P2Te3O11 (P21/c): calculated and measured properties

### Formation energy
| source | value | notes |
|---|---|---|
| r²SCANh | -1.622 eV/atom | calculated |
| r2SCAN | -1.624 eV/atom | calculated |
| lab | -2594.4 kJ/mol, or -1.6806 eV/atom | formation enthalpy, 298 K |

### Volume
| source | value | notes |
|---|---|---|
| r²SCANh | 14.03 Å³/atom | calculated |
| r2SCAN | 14.11 Å³/atom | calculated |
| lab | 13.78 Å³/atom | diffraction |